DFT results

epsilon-FeSi [P213], +1% biaxial strain in the (001) plane | mBJ | calculated band-gap energy 0.34 eV; vs experiment: unstrained FeSi (P213): band gap 0.06 eV (electrical transport)
tetragonal HfNNb2 [P4/nmm, no. 129], (001)-plane biaxial strain: +3%, cell clamped out of plane | DFT (LDA) | calculated band-gap energy 0.00 eV
trigonal AlInN2 [P3m1, no. 156], uniaxial [1-100] strain of -0.8% | DFT-HSE06 | calculated band-gap energy 2.06 eV; vs experiment: Al0.5In0.5N (alloy, wurtzite, P63mc): optical gap 2.56 eV (film, sputtered on sapphire, degenerate n-type 10^20-10^21 cm-3, Burstein-Moss shifted)
tetragonal HgMgSe2 [I-42d, no. 122], uniaxial [001] strain of -1% | DFT (LDA) | calculated band-gap energy 0.60 eV
trigonal AgF6GaSn [P312, no. 149], pressurized to 20 GPa | DFT-HSE06 | calculated band-gap energy 2.89 eV
monoclinic Hg3STe4Zn2 [Cm, no. 8] | vdW-DF3-opt1 | calculated band-gap energy 0.00 eV
MgAgAs-type GePtTi | HSE12s | calculated band-gap energy 1.47 eV
tetragonal CdHgMg2Se4 [I-4, no. 82] | r2SCAN+rVV10 | calculated band-gap energy 1.60 eV
orthorhombic Mg3O4Zn [Cmmm, no. 65], pressurized to 4 GPa | DFT-HSE06 | calculated band-gap energy 5.47 eV
MnP-type zirconium monotelluride | DFT-HSE06 | calculated band-gap energy 0.00 eV
tetragonal AsFrNa2Se4 [I-42m, no. 121] | DFT-PBEsol | calculated band-gap energy 1.23 eV
rhombohedral CdS3Te2Zn4 [R3m, no. 160], pressurized to 2 GPa | DFT-HSE06 | calculated band-gap energy 1.33 eV